Simulation summary

| compound | symmetry | case | theory | remark | result | experimental value |
|---|---|---|---|---|---|---|
| Ba2LuBiAu2Te6 | C2/m | - | AM05 | - | calculated smallest direct gap 0.987 eV | - |
| ZrTaRu2 | P4/mmm | uniaxial strain ε = +2.4% along [100] | DFT-LDA | doubtful | strain-induced change in total energy 5.228 meV per atom | - |
| Pt5SnSb | P4/mmm | under 12 GPa pressure | r2SCAN meta-GGA | - | average volume per atom 16.7 Å³/atom | - |
| HfTa3Nb2Ru6 | P4mm | - | DFT (PBEsol) | - | calculated band-gap energy 0.00 eV | - |
| ZrHfGa4 | P6/mmm | - | PET-OMat-S (machine-learned potential) | - | lowest optical phonon frequency at Γ (imaginary shown as negative) -36.43 cm^-1 | - |
| Rb2Se5 | C2/m | - | DFT (PBEsol) | - | average volume per atom 29.9 Å³/atom | Rb2Se5 (P212121): volume 32.22 Å³/atom (diffraction) |
| PbGeSi | P-3m1 | - | HISS | - | DOS within ~0.2 eV of EF 0.389 states/eV per atom | - |
| Sr4PbO5 | I4 | - | DFT (PBEsol) | - | formation enthalpy -2.46 eV per atom | - |
| Hg3S2Se | P63mc | +3% (0001) biaxial strain, out-of-plane dimension fixed | HSE06 hybrid DFT | - | strain-induced change in total energy 18.57 meV per atom; mean in-plane normal stress in the tension-positive convention 3.352 GPa | - |
| Mn3GeSn2 | P6/mmm | alternating spin-up and spin-down (0001) planes | TPSS | - | average volume per atom 17.4 Å³/atom | - |
| BiSeBr | P3m1 | - | HSEsol | - | calculated smallest direct gap 1.809 eV; median of the optical transition energies 4.429 eV | BiSeBr (Pnma): smallest direct gap 1.54 eV (film, room-temperature photoluminescence peak) |
| MnFe2PdPt2 | P4mm | - | DFT (PBEsol) | not the ground state | lowest optical phonon frequency at Γ (imaginary shown as negative) 68.58 cm^-1 | - |
| Au2Ag6As | Immm | lattice parameters set to Au2Ag6Sb values | BEEF-vdW | - | calculated band-gap energy 0.00 eV | - |
| NiAgSn2 | P21/m | lattice parameters set to NiCuSn2 values | HSE06 hybrid DFT | - | DOS within ~0.2 eV of EF 0.271 states/eV per atom | - |
| Nb4CrFe3 | P4/mmm | - | r2SCAN meta-GGA | doubtful | average volume per atom 14.7 Å³/atom | - |
| Li3PdGa2Al3 | P-62m | - | PET-MAD-S 1.6 (machine-learned potential) | - | average volume per atom 15.5 Å³/atom | - |
| PdPtLiZn | I4/mmm | - | DFT (PBEsol) | - | average volume per atom 13.1 Å³/atom | - |
| Ge2Bi2S2Te3 | R3m | +0.8% equibiaxial strain in (0001) | rev-vdW-DF2 | - | me* 0.21 m0 | - |
| RuCu5Al4 | P3m1 | - | SevenNet-l3i5 (machine-learned potential) | - | average volume per atom 13.6 Å³/atom | - |
| WMoAuAl5 | Pmm2 | - | HSE06 hybrid DFT | - | compression modulus 165 GPa | - |
| Sc2AuAl | P4/mmm | - | HISS+SOC | - | average volume per atom 19.5 Å³/atom | - |
| VPt2S2Se4 | P3m1 | FM state | DFT-LDA | - | magnetic moment 0.13 μB per atom | - |
| α-Bi2O3 | - | uniaxial strain ε = +2% along [100] | HSE06 hybrid DFT | - | calculated band-gap energy 3.23 eV | unstrained Bi2O3 (α, monoclinic, P21/c): band gap 2.8 eV |
| NbIrCo2 | Amm2 | +2% uniaxial strain along [010] | SevenNet-0 (machine-learned potential) | - | average volume per atom 13.3 Å³/atom | - |
| WSnTe4 | Cm | - | optB88-vdW | - | DOS within ~0.2 eV of EF 0.539 states/eV per atom | - |
| Rb2FeF5 | P4/mmm | +3% uniaxial strain along [001], other dimensions held | LDA+U | - | magnetic moment 0.00 μB per atom | - |
| WPd12 | Im-3 | - | rVV10 | - | DOS within ~0.4 eV of EF 1.120 states/eV per atom | - |
| SnSi7 | R-3m | - | WC | - | average volume per atom 21.7 Å³/atom | - |
| Bi12ZrO20 | I23 | - | MACE-MPA-0 (machine-learned potential) | - | compression modulus 42 GPa | - |
| KScSiSe2S2 | P21 | - | SCAN+rVV10 | - | me* 1.61 m0 | - |
| W4MoN5 | P-6m2 | -1% equibiaxial strain in (11-20) | r2SCAN meta-GGA | - | out-of-plane strain ε⊥ for the (11-20) orientation 0.710 % | - |
| Cu3ZnTe4 | P-43m | - | DFT (PBEsol) | - | DOS within ~0.2 eV of EF 0.549 states/eV per atom | - |